DD-RSH-CAM gives InGa2AlSb4 [I-4] a computed direct gap Eg,dir of 0.849 eV.
HISS+SOC gives rhombohedral As8B2Ga5In [R3m, No. 160] a computed direct gap Eg,dir of 0.301 eV and a hole effective mass mh* harmonically averaged over directions of 0.217 m_0.
TASK predicts that monoclinic O6Ra2SrW [C2/m, No. 12] has a computed direct gap Eg,dir of 3.969 eV.
DFT (PBEsol) predicts that rhombohedral Ge2SSe3Sn2 [R3m, No. 160] (+1.5% uniaxial strain along [11-20]) has a computed direct gap Eg,dir of 0.327 eV.
hybrid DFT (HSE06) predicts that InGa2B2As5 [R3m] (at 1.5 GPa) has a computed direct gap Eg,dir of 0.254 eV.
DFT-LDA predicts that cubic AuCaPSr [F-43m, No. 216] has a computed direct gap Eg,dir of 0.744 eV.
hybrid DFT (HSE06) predicts that monoclinic CaMgSrTe3 [C2/c, No. 15] has a computed direct gap Eg,dir of 2.578 eV.
hybrid DFT (HSE06) predicts that rhombohedral Cs3F4Tl [R3m, No. 160] (-2% biaxial strain in the (0001) plane) has a computed direct gap Eg,dir of 5.758 eV, an E(ε) − E(0) of 2.166 meV/atom and a mean in-plane normal stress in the tension-positive convention of -0.644 GPa.
hybrid DFT (HSE06) predicts that orthorhombic ClCs2I3Mg [Immm, No. 71] has a computed direct gap Eg,dir of 4.237 eV.
optB88-vdW predicts that orthorhombic Mg2STe [Pmn21, No. 31] (at 1.5 GPa) has a computed direct gap Eg,dir of 2.058 eV.
Experimentally, unstrained MgGeO3 (Pbca) has an optical gap of 5.68 eV (polycrystal, 295 K, diffuse reflectance). r2SCAN50 gives post-perovskite magnesium metagermanate [Cmcm, No. 63] (+2.25% uniaxial strain along [010]) a computed direct gap Eg,dir of 8.211 eV.
DD-RSH-CAM predicts that rhombohedral BiO6SbSr2 [R-3, No. 148] (at 8 GPa) has a computed direct gap Eg,dir of 5.147 eV.
r2SCANh gives cubic InIrSrTi [F-43m, No. 216] a computed direct gap Eg,dir of 1.511 eV.
hybrid DFT (HSE06) predicts that Sc5C3N [P63mc] (+1.5% shear strain between [0001] and [1-100]) has a computed direct gap Eg,dir of 0.662 eV, an E(ε) − E(0) of 0.641 meV/atom and a τ_shear of 0.874 GPa.
r2SCAN+rVV10 predicts that tetragonal AtH2Na3 [I4/mmm, No. 139] has a computed direct gap Eg,dir of 4.148 eV.
M06 predicts that monoclinic MgS6Sr5 [C2/m, No. 12] has a computed direct gap Eg,dir of 4.866 eV.
DFT-LDA predicts that tetragonal O6SbScSr2 [I4/m, No. 87] (-0.8% biaxial strain in the (110) plane) has a computed direct gap Eg,dir of 3.813 eV.
mBJ predicts that rhombohedral magnesium indium oxide [R3m, No. 160] has a computed direct gap Eg,dir of 3.333 eV.
DFT (PBEsol) gives monoclinic AlNaSe2 [C2/c, No. 15] (+0.8% biaxial strain in the (001) plane) a computed direct gap Eg,dir of 2.493 eV.
rVV10 gives triclinic AsPSc2Se8 [P1, No. 1] (on the lattice of Au2AsPSe8) (remark: doubtful: the gap is so narrow that the bands may be crossed or inverted) a computed direct gap Eg,dir of 0.247 eV.
GW (G0W0 from r2SCAN) gives cubic BeCuP [F-43m, No. 216] a computed direct gap Eg,dir of 2.024 eV.
DD-RSH-CAM predicts that Sr4SnTe5 [I4/mmm] (-1.5% uniaxial strain along [001]) has a computed direct gap Eg,dir of 1.227 eV.
vdW-DF3-opt2 predicts that orthorhombic BaCaMgTe3 [Cmcm, No. 63] (-3% biaxial strain in the (100) plane) has a computed direct gap Eg,dir of 1.323 eV.
GW (G0W0 from r2SCAN) gives orthorhombic CsHSn [Ama2, No. 40] (+1.5% shear strain between [010] and [100]) a computed direct gap Eg,dir of 1.566 eV.
GW (G0W0 from HSE06) predicts that tetragonal GaIn2P2Sb [I-4m2, No. 119] (at 1 GPa) has a computed direct gap Eg,dir of 1.034 eV.
optB88-vdW gives orthorhombic sulfuryl chloride [Fdd2, No. 43] a computed direct gap Eg,dir of 3.474 eV.
As measured, unstrained CdSe (hexagonal, P63mc) has a band gap of 1.7 eV. HSE12 gives tetragonal cadmium selenide [P42/mnm, No. 136] (+3.6% shear strain between [110] and [001]) a computed direct gap Eg,dir of 1.907 eV, an E(ε) − E(0) of 1.575 meV/atom and a τ_shear of 0.464 GPa.
hybrid DFT (HSE06) gives triclinic Ag2BaGeSSe3 [P1, No. 1] (+2% uniaxial strain along [100]) a computed direct gap Eg,dir of 1.415 eV, an E(ε) − E(0) of 1.319 meV/atom and a uniaxial tensile stress (negative in compression) of 0.787 GPa.
DD-RSH-CAM predicts that monoclinic lithium fluorosulfonate [C2/m, No. 12] (+1.5% biaxial strain in the (001) plane, other dimensions held) has a computed direct gap Eg,dir of 12.02 eV.
LC-ωPBE predicts that rhombohedral MgS4SeZn4 [R3m, No. 160] (+3% biaxial strain in the (0001) plane, other dimensions held) has a computed direct gap Eg,dir of 7.394 eV.
rSCAN predicts that tetragonal CdCsLiTe2 [I-4m2, No. 119] has a computed direct gap Eg,dir of 2.007 eV.
mTASK predicts that orthorhombic Se3Sr4Te [Pmmm, No. 47] has a computed direct gap Eg,dir of 3.866 eV.